- In2Sb2Te5Se, sheet: PBEsol average nearest-neighbor distance 2.895 Å, thickness t measured between outermost atomic centres 6.988 Å, lattice parameter a 4.165 Å, cell parameter along the b axis 7.385 Å, average nearest-neighbor distance around Se (CN = 3) 2.888 Å, average nearest-neighbor distance around Te (CN = 3) 2.945 Å
- Al1 Ga1 N2 in P3m1, trigonal, neutral vacant Ga site (Va_Ga), 36-atom supercell: LDA cell spin magnetic moment 3 μ_B, maximum atom-resolved spin moment 0.661 μ_B
- Ca1 Ge1 Mg1 in F4̄3m, cubic, (110) face, 9.6 Å thick film: r²SCAN E_surf 0.8 J/m²
- Ge1 Ni2 Si1 in Pmc2₁, orthorhombic, (010) face, 5.7 Å thick film: RPBE DOS near EF (about ±0.2 eV) 0.662 states/eV per atom
- RhNiAs in P4/nmm, neutral Ni vacancy, 24-atom cell: PBEsol DOS near EF (about ±0.4 eV) 0.265 states/eV per atom
- L10 CuNi in P4/mmm, tetragonal: MEAM (force field) V/N 11 Å3/atom
- As2 Be1 Ge1 in R3m, rhombohedral: r²SCAN DOS near EF (about ±0.2 eV) 0.027 states/eV per atom
- C3 Ta2 V1 in Immm, orthorhombic, (010) face, 4.4 Å thick film: PBEsol (remark: doubtful) DOS near EF (about ±0.2 eV) 0.423 states/eV per atom
- Ni1 Pd1 in R3̄m, rhombohedral, Al incorporated on the Ni sublattice (Al_Ni), dopant: Al, 6.25%: LDA DOS near EF (about ±0.4 eV) 1.418 states/eV per atom, spin polarization ratio near the Fermi energy -49.99 %, maximum atom-resolved spin moment 0.749 μ_B
- IrO2, (100) film, about 9 Å thick, with Se for the outermost O: PBE DOS near EF (about ±0.2 eV) 0.654 states/eV per atom
- Al2 Ga1 In1 O6 in P3̄m1, trigonal, Cl incorporated on the O sublattice (Cl_O) (next to 1 Al and 3 Ga), dopant: Cl, 16.7%: HSEsol calculated largest eigenvalue gap in the neighborhood of the Fermi level 1.365 eV, calculated highest occupied to lowest unoccupied eigenvalue gap 0.000 eV
- N1 Sc1, (110) surface slab, thickness t ≈ 10 Å: LDA IP 3.7 eV
- S2 Se1 Te2 Zn5 in Imm2, orthorhombic, (010) face, 6.2 Å thick film: PET-OMat-S+D3(BJ) (machine-learned potential) E_surf 0.5 J/m²
- Cl1 O3 Rb1 in R3m, rhombohedral, (112̄0) face, 12.1 Å thick film: PBEsol E_surf 0.2 J/m²
- Bi2 O2 Te1 in I4/mmm, tetragonal: LDA DOS near EF (about ±0.2 eV) 0.044 states/eV per atom
- Cr4 Hf1 N6 Ta1 in P3m1, trigonal: LDA (remark: not the ground state) DOS near EF (about ±0.4 eV) 0.797 states/eV per atom, spin polarization ratio near the Fermi energy 16.05 %, maximum atom-resolved spin moment 1.545 μ_B
- Y3NiPd2Al3 in P-6: LDA DOS near EF (about ±0.4 eV) 0.681 states/eV per atom, enthalpy of mixing ΔH_mix from the P6̄2m end members YNiAl and YPdAl 11.25 meV atom⁻¹
- C5 Nb2 Ta3 in C2/m, monoclinic: SevenNet-l3i5 (machine-learned potential) compression modulus 314 GPa
- bct C in I4/mmm, tetragonal: SCC-DFTB+LJ (tight binding) V/N 6 Å3/atom; vs experiment: C (Fd-3m): volume 5.67 Å³/atom (diffraction)
- Mo2 S5 Se3 W2 in Cm, monoclinic, freestanding sheet, 1 monolayer: HSE06@PBE calculated Eg (direct) 2.217 eV
- As2 Mn1 Nb1 in P3̄m1, trigonal, (101̄0) face, 9.3 Å thick film: PBE calculated E_gap 0.0 eV
- P1 V1 Zr1 in Pnma, orthorhombic, (001) face, 7.8 Å thick film: r²SCAN DOS near EF (about ±0.2 eV) 0.799 states/eV per atom
- ZrTiN2 in P-6m2, (11-20) surface, 9.1 Å film: PBEsol average nearest-neighbor distance 2.082 Å, film thickness (nucleus to nucleus) 7.730 Å, shortest interatomic distance 1.964 Å
- Pt1 Te1 in R3̄m, rhombohedral, Sb incorporated on the Te sublattice (Sb_Te), +1% biaxial strain in the (0001) plane, 1/14 doping: PW91 (remark: doubtful: it includes the strain energy of another functional's geometry) energy of substitution 0.1 eV